Computed values

orthorhombic Ag₂SO₄(010) surface, 11.3 Å thick layer by GGA-PBEsol => calculated band gap 1.22 eV [lab value: bulk Ag2SO4 (orthorhombic, Fddd): band gap = 3.86 eV (powder, 300 K, UV-vis-NIR diffuse reflectance)]
RhZn₅Ti₂ (space group I4/mmm) by PET-OMAD-S (machine-learned potential) => bulk modulus 127 GPa
Zn₃Cd₂Te₅ (space group I-4m2), I substituting for Te (ITe) (site 2 of 3), 20% I-doped by DFT-LDA (remark: doubtful) => net spin moment of the cell 0.000 μB, largest spin moment on one atom 0.000 μB
RuTiO₄(100) surface (space group Cmmm), 6.5 Å thick layer by GGA-PBE => magnetic moment 0.32 μB/atom
CdZn2O3 (space group Cmc21), neutral Cd vacancy, 24-atom cell, from the pure elements by MACE-MPA-0+D3(BJ) (machine-learned potential) => formation energy 4.13 eV
SnGeS₄, neutral Sn vacancy (VSn) in a sheet, 24 atoms per supercell by HSE06@PBE => electron affinity 4.27 eV
α-InCuSe₂(110) surface, 10.2 Å thick layer by r²SCAN => calculated band gap 0.80 eV [lab value: bulk InCuSe2 (chalcopyrite, I-42d): band gap = 1.04 eV]
thortveitite-type Mg₂As₂O₇(110) surface, 15.5 Å thick layer by GGA-PBE => electron affinity 4.48 eV